DFT results

formula & symmetry & case & theory & Pourbaix decomposition energy at pH 7.4 and 0.7 V [eV atom⁻¹] & atomic fraction lost to dissolution or gas evolution at pH 7.4 and 0.7 V (excluding O and H) [%] & V(O-containing solid products)/V(parent) at pH 7.4, E = 0.7 V \\
\hline
In3SnO6 & Ia-3 & pH: 7.4 & a Pourbaix diagram (r2SCAN+rVV10, with tabulated energies of ions and oxides) & 0.19 & 0.00 & 1.7 \\